With HSE, we obtain for CaNiGeSi2 [I4mm] a volume of 16.6 Å³ per atom.
Calculations on TaMoCo2 [Cmmm, orthorhombic] with PET-OMAD-S (machine-learned potential) yield a volume of 13.1 Å³ per atom.
Calculations on Mg3ZnNi2In3 [P-62m, hexagonal] with GGA-PBEsol yield a volume of 17.2 Å³ per atom.
Calculations on CuAu-ordered Ga0.5Al0.5N (under 4 GPa) with PET-OMAD-S (machine-learned potential) yield a volume of 10.7 Å³ per atom.
Calculations on TiMo3B4 [Pmm2] with GGA-PBEsol yield a volume of 10.1 Å³ per atom.
Calculations on MgCd3Zn2Se6 [P3m1, trigonal] (under biaxial strain of +0.8% in the (11-20) plane) with HSE yield a volume of 26.8 Å³ per atom.
With LDA, we obtain for Pb2Cd2S3Te [Cm, monoclinic] (uniaxially strained by -0.8% along [010]) (remark: doubtful: it relaxed to a cell whose proportions differ from the given one's by over 8%) a volume of 23.8 Å³ per atom.
Calculations on Pd3Sn [Pmmn, orthorhombic] with PET-OMAD-S (machine-learned potential) yield a volume of 15.7 Å³ per atom. Experiment gives Pd3Sn (Pm-3m) a volume of 15.61 Å³/atom (diffraction).
With r²SCAN, we obtain for Al2AsSbO8 [Cmmm, orthorhombic] a volume of 9.6 Å³ per atom.
Calculations on SrGaScS4 [P4/nbm, tetragonal] with MACE-MPA-0 (machine-learned potential) yield a volume of 25.7 Å³ per atom.
Calculations on La4Lu [R-3m, rhombohedral] (under 2 GPa) with GGA-PBEsol yield a volume of 30.7 Å³ per atom.
Calculations on Ba2InO3F [P4/nmm, tetragonal] (under biaxial strain of -1% in the (001) plane) with r²SCAN yield a volume of 17.2 Å³ per atom.
Calculations on LaI3 [Cmcm] with r²SCAN+D3(BJ) yield a volume of 39.4 Å³ per atom.
With GFN1-xTB (tight binding), we obtain for ordered AlP0.8Sb0.2 [I-4, tetragonal] (under biaxial strain of -1.5% in the (001) plane) a volume of 21.5 Å³ per atom.
With r²SCAN+D3(BJ)-ATM, we obtain for CuHg2AlS4 [I-4, tetragonal] a volume of 21.6 Å³ per atom.
With OFR2, we obtain for Nb2WB6 [R-3m, rhombohedral] a volume of 9.0 Å³ per atom.
Calculations on YAlO3 [R-3c, rhombohedral] with rMS-RPBEl yield a volume of 10.4 Å³ per atom. When YAlO3 (P63/mmc) is measured, the volume is 12.34 Å³/atom (diffraction).
Calculations on SrAu2MgGe [Imm2, orthorhombic] with r²SCAN yield a volume of 22.2 Å³ per atom.
Calculations on Cu2HgSnSTe3 [Cm, monoclinic] (under 1.5 GPa) with HSEsol yield a volume of 26.3 Å³ per atom.
With r²SCAN, we obtain for CsTlTiF6 [P312] a volume of 22.3 Å³ per atom.
Calculations on Zn3In3AsP2Te3 [Cm, monoclinic] with HISS yield a volume of 27.2 Å³ per atom.
Calculations on MgCdSSe [R3m, rhombohedral] with r²SCAN yield a volume of 25.7 Å³ per atom.
With r²SCAN, we obtain for ScIn3GaN5 [R3m, rhombohedral] (under biaxial strain of -0.75% in the (0001) plane) a volume of 14.4 Å³ per atom.
Calculations on La2TaNb3Rh4 [C222, orthorhombic] with HSEsol+SOC yield a volume of 20.4 Å³ per atom.
With r²SCAN+D3(BJ), we obtain for IF3 [Cmc21, orthorhombic] (remark: doubtful) a volume of 17.3 Å³ per atom.
Calculations on cubic BAs with LDA yield a volume of 13.3 Å³ per atom. Experiment gives it a volume of 13.63 Å³/atom (diffraction).
Calculations on gamma'-MoC [P63/mmc, hexagonal] (under 12 GPa) with LDA yield a volume of 9.8 Å³ per atom.
With LDA, we obtain for Al4PAs2Sb [R3m, rhombohedral] (uniaxially strained by +3% along [0001]) a volume of 23.8 Å³ per atom.
Calculations on Cd2SnSiAs4 [I-42m, tetragonal] with r²SCAN+SOC yield a volume of 26.1 Å³ per atom.
With PET-OMat-S (machine-learned potential), we obtain for Pt3Pd3Ag3CdIn2 [Cmm2, orthorhombic] a volume of 17.1 Å³ per atom.
With GAM, we obtain for Pt2CuAl [Pmmm] a volume of 14.2 Å³ per atom.
With PET-OMat-S (machine-learned potential), we obtain for CaCuAl [P-6m2, hexagonal] (remark: doubtful: it relaxed to a cell whose proportions differ from the given one's by over 8%) a volume of 21.1 Å³ per atom.